Computed values

Cs₂Cd₃Te₄ (space group Ibam, orthorhombic) / r2SCAN0 / computed Eg 3.42 eV; vs expt.: band gap = 2.45 eV (single crystal, direct, undoped)
Heusler Ni₂HfAl / rVV10 / heat of formation -0.62 eV/atom; vs expt.: formation enthalpy = -232.8 kJ/mol (high-temperature direct synthesis calorimetry)